PET-MAD-S 1.6 (machine-learned potential) run on MgCu2HfTe4 (space group I-4, No. 82) finished: V/N = 29.8 A^3/atom
MEAM (force field) run on MnFeNi6 (space group P4/mmm, No. 123), -2.4% (110) biaxial strain finished: V/N = 11.0 A^3/atom
revPBE+D3(BJ) run on BaSeO4 (space group F-43m) finished: V/N = 19.2 A^3/atom; vs experiment: BaSeO4 (Pnma): volume 15.65 Å³/atom (diffraction)
PBEsol run on Au5CuSn6 (space group P-3m1, No. 164), +1.6% (0001) biaxial strain finished: V/N = 22.3 A^3/atom
PET-MAD-S 1.6 (machine-learned potential) run on fresnoite (Ba2TiSi2O8), -0.75% (100) biaxial strain finished: V/N = 14.6 A^3/atom; vs experiment: unstrained Ba2TiSi2O8 (P4bm): volume 14.55 Å³/atom (diffraction)
r2SCAN run on CaAl2Si2 (space group P-3m1), +1% biaxial strain in the (0001) plane finished: V/N = 21.4 A^3/atom; vs experiment: unstrained CaAl2Si2 (P-3m1): volume 21.11 Å³/atom (diffraction)
LDA run on HgZnSeTe (space group P3m1, No. 156) finished: V/N = 27.2 A^3/atom
PBE+D3(BJ) run on BaAg2S2 (space group P-3m1, No. 164) finished: V/N = 23.8 A^3/atom; vs experiment: volume 23.97 Å³/atom (diffraction)
PBE run on Sn2HfTiO6 (space group Fm-3m, No. 225) finished: V/N = 13.2 A^3/atom
PBE+D3(BJ) run on LiBiCl4 (space group C2/m, No. 12) finished: V/N = 25.5 A^3/atom
Stillinger-Weber (force field) run on Cd6S3SeTe2 (space group P3m1, No. 156), +1.5% (0001) biaxial strain finished: V/N = 28.7 A^3/atom
PBEsol run on LuScSi2O7 (space group C2), +3% biaxial strain in the (001) plane finished: V/N = 12.2 A^3/atom